TiIrCoAl [Pmmm] by PET-OMat-S (machine-learned potential) => formation energy -0.7 eV per atom
B1 CdSe by PBEsol => mean Fermi velocity 4.454 10⁵ m/s, shear modulus (Hill average) 30.55 GPa, Young's modulus (Hill average) 80.31 GPa, elastic constant C11 125.8 GPa, elastic constant C12 45.26 GPa, elastic constant C44 25.36 GPa; vs observed: CdSe (P63mc): shear modulus 15.29 GPa (polycrystal, 295 K, from pulse-echo speeds of sound), Young's modulus 42.17 GPa (polycrystal, 295 K, from pulse-echo speeds of sound)
NiAs-type TiS by BLYP (remark: doubtful: it includes the strain energy of another functional's geometry) => formation energy -1.3 eV per atom; vs observed: formation enthalpy -269.8 kJ/mol (thermochemical tables of Kubaschewski et al.)
CdGeO2 [P4/nmm] by HSE03 => calculated smallest direct gap 2.321 eV